Formula & Space group & System & Method & Volume [Å³/atom] & experiment \\
\hline
rock-salt zinc(II) selenide & - & +3% biaxial strain in the (001) plane & mBEEF & 20 & unstrained ZnSe (F-43m): volume = 22.55 Å³/atom (diffraction) \\
Sc$_3$PdNi$_2$ & P4/mmm, tetragonal & - & r²SCAN+rVV10 & 16 & - \\
stannite Cu$_2$CdSiTe$_4$ & - & +2% biaxial strain in the (110) plane & HISS+SOC & 29 & - \\
cubic titanium(IV) sulfide & - & - & r2SCAN meta-GGA & 20 & TiS2 (C2/m): volume = 39.12 Å³/atom (diffraction) \\
Si$_5$C & P3m1, trigonal & +1.6% biaxial strain in the (0001) plane & HSE06 hybrid DFT & 17 & - \\
Sr$_2$In$_2$O$_5$ & I$\bar{4}$2m, tetragonal & - & DFT (PBEsol) & 16 & Sr2In2O5 (Ima2): volume = 15.46 Å³/atom (diffraction) \\
titanium monoxide & P$\bar{6}$2m, hexagonal & +4.5% biaxial strain in the (0001) plane & GFN1-xTB (tight binding) & 11 & unstrained TiO (Fm-3m): volume = 9.89 Å³/atom (diffraction) \\
Ta$_2$CrRu & Fm$\bar{3}$m, cubic & - & MACE-MPA-0 (machine-learned potential) & 15 & - \\
Y$_2$TeSe$_3$ & P$\bar{4}$m2, tetragonal & - & vdW-DF-cx & 24 & - \\
Sn$_3$Ge$_2$Si$_3$ & P3m1, trigonal & - & AM05 & 26 & - \\
cubic strontium chloride & - & - & PET-OMat-S (machine-learned potential) & 29 & volume = 28.23 Å³/atom (diffraction) \\
TaV$_2$SiC$_4$ & P3m1, trigonal & -1% biaxial strain in the (10-10) plane & r²SCAN+SOC & 12 & - \\
In$_3$NPAs & P3m1, trigonal & at 1 GPa & SevenNet-0 (machine-learned potential) & 23 & - \\
RbClF & I4/mmm, tetragonal & - & r2SCAN meta-GGA & 25 & - \\
CaCu2SiTe4 & I-42m & - & r²SCAN+D4 & 29 & - \\
Y$_4$HfZrN$_6$ & C2/m, monoclinic & - & HSE06 hybrid DFT & 13 & - \\
wurtzite CdTe & P63mc & +3% biaxial strain in the (11-20) plane & SevenNet-l3i5 (machine-learned potential) & 37 & unstrained CdTe (F-43m): volume = 34.01 Å³/atom (diffraction) \\
YCr2Ga2C & P4/mmm & - & HSE06 hybrid DFT & 15 & - \\
TiTa$_3$Nb$_2$C$_3$ & P3m1, trigonal & - & PET-OMat-S (machine-learned potential) & 14 & - \\
Nb$_2$MnRu & Fm$\bar{3}$m, cubic & - & HSE06 hybrid DFT & 15 & - \\
CsGaBr$_3$ & P$\bar{1}$, triclinic & - & DFT (PBEsol) & 39 & - \\
BaCaRh$_2$Ge$_2$ & P4mm, tetragonal & - & DFT (PBEsol) & 23 & - \\
MgTlO$_6$I & P312, trigonal & at 16 GPa & HSE06 hybrid DFT & 11 & - \\
Pb$_4$ZnS$_3$Se$_2$ & R3m, rhombohedral & - & HSE06 hybrid DFT & 26 & - \\